Computed values

| formula | space group | system | functional | average volume per atom [Å³/atom] | experiment |
|---|---|---|---|---|---|
| NaLiPbGeCl6 | R3 | - | PET-OMat-S (machine-learned potential) | 28.6 | - |
| Ta5VPdAu | Pm | 2 + 2 superlattice | DFT (PBEsol) | 16.6 | - |
| Ba3PtPd4Au4 | P2 | 2 + 2 superlattice | r2SCAN meta-GGA | 21.6 | - |
| MgAgAs | P4/nmm | - | HSE06 hybrid DFT | 19.1 | MgAgAs (F-43m): volume 20.25 Å³/atom (diffraction) |